BeSiAs2 in Pna21 by r2SCANh → calculated least direct gap 1.89 eV, calculated band gap with spin-orbit coupling 1.56 eV, density 4.12 g/cm³
ScGaO3 in P6_3cm, No. 185 by r2SCAN, of the electrons alone, at long wavelengths → birefringence 0.016, refractive index 2.041
La2SiTe2 in P2_1/m, No. 11 by r²SCAN → net magnetic moment 0.00 μB/atom
Li3Hf2ZrIr3Si3 in P3m1, (11-20) surface by r²SCAN → work function 3.22 eV
C5A3 (Ca5Al6O14) by r2SCAN (on a learned potential's structures, which DFT didn't relax again where its forces were small, with any size correction from that potential's own relaxations) → migration barrier for interstitial Cu along the easiest path 0.85 eV
SrCaPd (1 0 2) in Pnma, No. 62 by r²SCAN → surface energy 0.56 J/m2
Mg2Pt2Ru3IrO16 in Imm2 by r²SCAN → shear modulus 93 GPa, Young's modulus 246 GPa
KGdHfO4 in Pbcm by r²SCAN (remark: the magnetic order is undecided) → net magnetic moment 0.00 μB/atom
1T-PdTe2 by r2SCAN+rVV10 → shear modulus 27 GPa, Young's modulus 70 GPa
Rh2ZnAl in Fm-3m, (110) surface by r²SCAN → adsorption energy of whole H2O in r2SCAN -0.40 eV
Cs2PdSi5Se4S8 in I4/mcm, No. 140 by HSE06 → calculated band gap 3.04 eV
TiSi15C16 in P3m1, No. 156 by r2SCANh → density 3.28 g/cm³, energy above competing phases 79 meV/atom
HfGeO4 in I4_1/a, No. 88 by SCAN → density 8.50 g/cm³
ordered Hf0.5Ti0.5O2 in I-4m2, No. 119 by r²SCAN → formation energy -3.52 eV/atom; vs experiment: HfTiO4 (orthorhombic alpha-PbO2 type, disordered, Pbcn): formation enthalpy = -2034 kJ/mol (powder, 298 K, oxide-melt solution calorimetry with tabulated oxide enthalpies)
CaZnZrF8 in I-4, No. 82 by a hybrid's calculation of manganese's light (HSE06 ΔSCF on r2SCAN+U's structure, scaled to measurement) → energy of Mn²⁺'s emission 2.32 eV
CdBe2Se3 in Fdd2 by r2SCAN+rVV10 → net magnetic moment 0.00 μB/atom